Simulation summary

With PBE, we obtain for Be1 Cs2 F4 in Fd$\bar{3}$m a computed VBM–CBM gap of 4.07 eV.
Calculations on Cs1 Hf2 Lu1 O6 in P$\bar{1}$ with HSE06 yield a computed VBM–CBM gap of 6.36 eV.
Experiment gives RbIO3 (R3m) an optical gap of 4.0 eV (at an unstated temperature). Calculations on RbIO3 in R3m with DD-r2SCANH with spin-orbit coupling yield a computed VBM–CBM gap of 4.72 eV.
Calculations on Mo1 Na1 O6 Si2 in P$\bar{1}$ with HSE06 yield a computed VBM–CBM gap of 3.93 eV.